DFT results

In₄LaY in F4̄3m, no. 216 | rSCAN (remark: doubtful: it includes the strain energy of another functional's geometry) | formation energy per atom: -0.55 eV per atom
InGa₂BAs₄ in R3m, no. 160 | r²SCAN-L (remark: doubtful: it includes the strain energy of another functional's geometry) | formation energy per atom: -0.11 eV per atom
PdInSn in Cmmm, no. 65 | optB86b-vdW (remark: doubtful: it includes the strain energy of another functional's geometry) | formation energy per atom: -0.34 eV per atom
Ni10SnGe in C2/m | rev-vdW-DF2 (remark: doubtful: it includes the strain energy of another functional's geometry) | formation energy per atom: -0.12 eV per atom
α-SnSe in Pnma, no. 62 | BEEF-vdW | formation energy per atom: -0.47 eV per atom; vs expt.: formation enthalpy = -91 kJ/mol (298 K, thermochemical tables)
MgCd₂HgSeTe₃ in Cm, no. 8 | r²SCAN-L | formation energy per atom: -0.57 eV per atom
Nb₈CuAg₃ in I4mm, no. 107 | DFT (PBEsol) | formation energy per atom: 0.11 eV per atom
Li2RbPS4 in I-42m | SOGGA | formation energy per atom: -0.95 eV per atom
HgZn₄Se₃Te₂ in R3m, no. 160 | N12 | formation energy per atom: -0.44 eV per atom
HfSiP2 in Pm | PET-OMAD-S (machine-learned potential) | formation energy per atom: -0.79 eV per atom
BaMgO₂ in P3₁21, no. 152 | LAK (remark: doubtful: it includes the strain energy of another functional's geometry) | formation energy per atom: -2.87 eV per atom
Ni₂GaAl in Fm3̄m, no. 225 | RPA@r²SCAN | formation energy per atom: -0.48 eV per atom
Ca₂BiInS₅ in Cmc2₁, no. 36 | vdW-DF-cx (remark: doubtful: it includes the strain energy of another functional's geometry) | formation energy per atom: -1.31 eV per atom
AuScS₂ in R3̄m, no. 166 | DFT-LDA | formation energy per atom: -1.27 eV per atom
Ca₂LaLu in P4mm, no. 99 | r²SCAN+D3(BJ) | formation energy per atom: 0.08 eV per atom
In2TaNbO8 in P2 | MACE-MPA-0 (machine-learned potential) | formation energy per atom: -2.44 eV per atom
Rb₂ZrF₄Cl₂ in C2/m, no. 12 | SevenNet-0 (machine-learned potential) | formation energy per atom: -2.92 eV per atom
CaAlSb in I4/mmm, no. 139 | LAK (remark: doubtful: it includes the strain energy of another functional's geometry) | formation energy per atom: -0.40 eV per atom
Ti₃Mo in Amm2, no. 38 | DFT (PBEsol) | formation energy per atom: -0.02 eV per atom
Al₂C₃ in C2/m, no. 12 | RPA@r²SCAN | formation energy per atom: 0.56 eV per atom
TiIrCoAl in F4̄3m, no. 216 | SevenNet-l3i5 (machine-learned potential) | formation energy per atom: -0.86 eV per atom
Fe₃Ni₃Zn₂C₂ in Fmmm, no. 69 | HSE06 hybrid DFT | formation energy per atom: 0.03 eV per atom
Cd6Te3S2Se in Cm | optB88-vdW (remark: doubtful: it includes the strain energy of another functional's geometry) | formation energy per atom: -0.53 eV per atom
Nb₂Sn in Cmmm, no. 65 | r2SCAN meta-GGA | formation energy per atom: -0.13 eV per atom